Calculated properties

Compound & Symmetry & System & Functional & Remark & Result & observed \\
\hline
AlIr₂Mo & P4/mmm & same cell size and shape as MoNi₂Al & r²SCAN & - & mean nearest-neighbour (NN) spacing 2.509 Å; mean distance between the iridium site and the 12 closest atoms 2.595 Å & - \\
Ga₄AsSb₃ & P4̄m2 & - & SCAN & - & calculated bandgap energy 0.00 eV & GaAs0.25Sb0.75 (alloy, F-43m): band gap = 0.68 eV (polycrystal, 300 K, optical) \\
K₂TeSOF₄ & Cm & - & GGA-PBEsol & without LO-TO splitting & ω_max(Γ) 788 cm⁻¹ & - \\
perovskite strontium ferrate(IV) & - & - & rVV10+U & - & net magnetization 0.80 μ_B/atom & saturation moment per atom = 0.7 μB (in a saturating field, 4 K, pulsed-field magnetization along [111]) \\